DFT results

r2SCAN predicts that MgTi2SnO6 [R-3] has an atomic volume of 13.4 Å³ per atom.
HSE06 predicts that orthorhombic YLiRb4O4 [No. 23] has a calculated minimum direct band gap of 4.31 eV.
r²SCAN+rVV10 predicts that cubic NiCs2GeCl6 [No. 225] has an enthalpy of formation of -1.60 eV per atom.
r2SCAN predicts that tetragonal Ir5FeMnZr [No. 123] has an atomic volume of 14.5 Å³ per atom.
r²SCAN+U predicts that trigonal Fe4MnBaO8 [No. 162] has a noncollinear stabilization energy relative to the most stable collinear configuration of 3.1 meV per magnetic atom, an energy lowering due to spin noncollinearity with the structure frozen of 3.8 meV per magnetic atom, an E(lowest coplanar or collinear) − E(noncoplanar) of 0.0 meV per magnetic atom, an energy gain of the lowest magnetic state found (collinear or noncollinear) over the trial's own order of 4.9 meV per magnetic atom, an angle between moments on the nearest non-collinearly aligned neighbours of 161 degrees and a net magnetic moment per magnetic atom with unconstrained spin directions of 0.00 Bohr magnetons.
r2SCAN predicts that rhombohedral Cd3Li6As4 [No. 160] has an enthalpy of formation of -0.65 eV per atom.
r2SCAN predicts that YbClF [P4/nmm] has a net spin moment of 0.00 Bohr magnetons per atom.
PBE gives hexagonal Sn3La5 [No. 193] an atomic volume of 34.5 Å³ per atom.
r2SCAN gives monoclinic FeCoSe4 [No. 10] a net spin moment of 0.17 Bohr magnetons per atom.
r2SCAN gives NaMn3Nb4O12 [Im-3] an enthalpy of formation of -2.48 eV per atom.
r²SCAN+rVV10 predicts that tetragonal CdRb2SiTe4 [No. 121] has a net spin moment of 0.00 Bohr magnetons per atom.
r2SCAN predicts that FeCo3AlSi [Immm] has an enthalpy of formation of -0.46 eV per atom.
r2SCAN gives cubic Nb3As7 [No. 229] an atomic volume of 18.9 Å³ per atom.
r²SCANh gives cubic Mg3P2 [No. 224] an atomic volume of 21.4 Å³ per atom. As measured, it has a volume of 20.75 Å³/atom (diffraction).
r²SCAN+U predicts that monoclinic FeRb2O3 [No. 11] has an atomic volume of 17.0 Å³ per atom.
r²SCAN+rVV10 predicts that monoclinic ThI2Cl2 [No. 15] has an enthalpy of formation of -1.98 eV per atom.
r²SCAN+rVV10 gives rhombohedral Sc4P3 [No. 166] an enthalpy of formation of -1.44 eV per atom.
r²SCAN with independent particles and HSE06's gap, at 589 nm predicts that monoclinic YLuO3 [No. 8] (gap: HSE06, wavelength: 589, thickness: 500) has a refractive index at 589 nm (for photon energies below the direct gap) of 1.99 and a birefringence at 589 nm (if below the direct band gap) of 0.046.
r²SCAN+U predicts that MnBr [C2/m] has a net spin moment of 0.00 Bohr magnetons per atom.
r2SCAN predicts that orthorhombic MnLaO3 [No. 62] has a crystal density of 6.68 g/cm³, a ΔE vs. competing phases of -31 meV per atom, a cohesion energy of 6.15 eV per atom and an electronic DOS g(EF) of 0.10 per eV per atom. When MnLaO3 (Pnma) is measured, the density is 6.84 g/cm³ and the cohesive energy is 6.084 eV per atom (perovskite).
r²SCAN+U+rVV10 fit to orders gives tetragonal MnNiK2Cl6 [No. 127] (transition: Néel) a θCW (fit to energies of magnetic configurations) of -239 K, a spin-wave bandwidth from exchange constants fitted to magnetic orderings of 131 meV and a magnon velocity vm by energy-mapping analysis of 14.3 km/s.
r2SCAN gives tetragonal Co2ThP2 [No. 129] (remark: the magnetic order is undecided) a net spin moment of 0.00 Bohr magnetons per atom.
r2SCAN predicts that Zr7Ni2Te2 [Imm2] has a crystal density of 7.18 g/cm³, a ΔE vs. competing phases of 66 meV per atom, a cohesion energy of 5.43 eV per atom and an electronic DOS g(EF) of 0.85 per eV per atom.
r²SCAN+rVV10 gives tetragonal BiBe2Ni4Mn3 [No. 129] an atomic volume of 13.0 Å³ per atom.